According to r2SCAN, MnBSn (space group P21/m, No. 11) (remark: doubtful: the cells may be in different spin or electronic states, so their differences needn't come from the stated change) has a formation energy per atom of 0.44 eV atom⁻¹.

At the TASK level, MgCdSn2O4 (space group Pmm2, No. 25) shows a 50th-percentile optical transition energy of 4.910 eV.

According to r2SCAN, Sc5Bi4Te (space group I4/mmm, No. 139) (in the Sc5Bi4Se lattice) has an average nearest-neighbor distance of 2.945 Å and an avg. NN distance at the Te site (6 neighbors) of 2.956 Å.

At the GW (G0W0 from HSE06) level, Y2ScInN4 (space group C2, No. 5) shows a calculated band-gap energy of 1.85 eV.

According to PBEsol, Al2Se3 (space group I41md, No. 109) has a bulk modulus B0 of 26 GPa.

According to rVV10, ZnMnSi (space group P4/nmm, No. 129) (remark: not the ground state) has a magnetic moment of 0.52 Bohr magnetons per atom.

At the CHGNet 0.3.0+D3(BJ) (machine-learned potential) level, C6H4ClNO (space group P21, No. 4) (-1% (100) biaxial strain) (remark: doubtful: it relaxed to a cell whose proportions differ from the given one's by over 8%) shows a cell volume per atom of 10.8 Å³ per atom.

At the r2SCAN level, AgMnSnSe4 (space group Imma, No. 74) (remark: doubtful) shows a cell volume per atom of 24.3 Å³ per atom.

According to PET-MAD-S 1.6 (machine-learned potential), Sr2IrPtGa4 (space group Amm2, No. 38) has a modulus of rigidity (Hill average) of 27.95 GPa, an E_Hill of 72.61 GPa, a ν (Hill average) of 0.299, a polycrystalline longitudinal sound velocity of 3.480 km s⁻¹, a shear sound speed (polycrystalline) of 1.863 km s⁻¹ and a Debye temperature from elastic constants of 222.1 K.

According to HSE06, La2InTe (space group R-3m, No. 166) has a calculated band-gap energy of 0.00 eV.

At the BLYP level, TaRuCu3Pt (space group Cm, No. 8) (Cm chemical order, 33% hetero-pairs) (remark: doubtful: it includes the strain energy of another functional's geometry) shows an energy relative to the R3m ordering of 6.637 meV/atom.

At the LDA (VWN) level, Ca2SnBiO6 (space group R3, No. 146) shows a calculated band-gap energy of 0.00 eV.

At the HSE06+D3(BJ) level, HfZr3STe7 (space group P3m1, No. 156) (under 1.5 GPa pressure) shows a calculated band-gap energy of 0.00 eV.

According to EAM (force field), MoPt3Ni (space group C2/c, No. 15) has a lowest zone-centre optic mode frequency (negative when imaginary) of -43.58 1/cm.

At the TM level, Pt2PdFe9 (space group P4/mmm, No. 123) shows a DOS within ~0.4 eV of EF of 1.027 states/eV per atom, a spin polarisation in the vicinity of the Fermi level of -54.67 % and a highest spin magnetic moment among all atomic sites of 2.702 μB.

According to PET-OMat-S (machine-learned potential), W3VCrN5 (space group R3m) (at 1.5 GPa) (remark: not the ground state) has a cell volume per atom of 9.6 Å³ per atom.

According to LDA, Ag2AuCu5 (space group Amm2) has a formation energy per atom of 0.04 eV atom⁻¹.

According to HSE06, Ba2LuO3F (space group P4/nmm) has a calculated minimum direct band gap of 4.900 eV.

According to r2SCAN, SnSiO4 (space group P312) (+3% biaxial strain in the (0001) plane) has a calculated band-gap energy of 2.68 eV.

At the PET-OMat-S (machine-learned potential) level, CuInSnTeSe3 (space group P1) (+2.4% uniaxial strain along [010], other dimensions held) shows a strain energy Es of 2.110 meV/atom and a uniaxial stress (tension positive) of 0.942 GPa.

At the r2SCAN level, Ta2VFe3 (space group R-3m, No. 166) (FM configuration) shows a DOS within ~0.2 eV of EF of 0.730 states/eV per atom, a spin polarisation in the vicinity of the Fermi level of 19.92 % and a highest spin magnetic moment among all atomic sites of 2.282 μB.

At the vdW-DF2 level, AuCl3 (space group P21/c, No. 14) (under 4 GPa pressure) shows a cell volume per atom of 23.8 Å³ per atom. Experiment gives AuCl3 (P21/c) at ambient pressure a volume of 26.81 Å³/atom (diffraction).

At the RPA@r²SCAN level, Sc2TeSe (space group P4/mmm) shows a formation energy per atom of -1.42 eV atom⁻¹.

According to GAM, Sc2V2SiGe (space group I4mm, No. 107) has a formation energy per atom of -0.52 eV atom⁻¹.